Computed values

compound  symmetry  case  theory  remark  result  observed
La3CuSiS7  P63  S-site Se (Se_S) (site 3 of 3), 1 of 28 replaced  vdW-DF2  -  computed widest gap near the Fermi level 1.817 eV; computed gap between filled and empty levels 1.817 eV  -
SrMg2H6  P4/mmm  Sb substituting for Mg, 1 in 8  PBEsol+D3  doubtful: it includes the strain energy of another functional's geometry  substitution energy 3.19 eV  -
TeS  C2  -  PET-OMAD-S+D3(BJ) (machine-learned potential)  doubtful: it relaxed to a cell whose proportions differ from the given one's by over 8%  formation energy -0.05 eV per atom  -
manganese titanium selenide Mn2TiSe4  Cm  (010) surface plane, film thickness 8.7 Å  HISS  -  computed band gap 0.00 eV  -
zirconium titanium tin sulfide ZrTiSnS6  -  S-site Br (Br_S) (site 1 of 2) in a sheet, 1 of 24 replaced  MACE-MPA-0 (machine-learned potential)  -  substitution energy -1.22 eV  -
barium scandium oxide Ba2ScO4  I4/mmm  -  MACE-MPA-0 (machine-learned potential)  -  volume 17.0 Å³ per atom  -
AgSe2O5  P-1  Ag-site Cd (Cd_Ag), 1 of 4 replaced  rVV10  -  substitution energy -1.93 eV  -
InBN2  I-42d  (110) surface, 4.8 Å film  SevenNet-0+D3(BJ) (machine-learned potential)  -  surface energy 1.02 J/m²  -
zircon-type ScVO4  -  O-site Ge (Ge_O), 1 of 24 replaced  MS0  -  computed widest gap near the Fermi level 1.537 eV; computed gap between filled and empty levels 0.564 eV  undoped ScVO4 (I41/amd): optical gap 3.49 eV (77 K, lowest band of the luminescence excitation spectrum)
intermetallic BaPt2Cd4  P42/mnm  Cd-site Zn (Zn_Cd), 1 of 16 replaced  DFT-LDA  -  density of states within about 0.4 eV of the Fermi level 0.365 states/eV per atom  -
intermetallic MgLa3Al2  P-3m1  -  r2SCAN+D4  -  volume 28.5 Å³ per atom  -
intermetallic Pt2Co4NiAl7  Pm  -  GGA-PBEsol  -  formation energy -0.71 eV per atom  -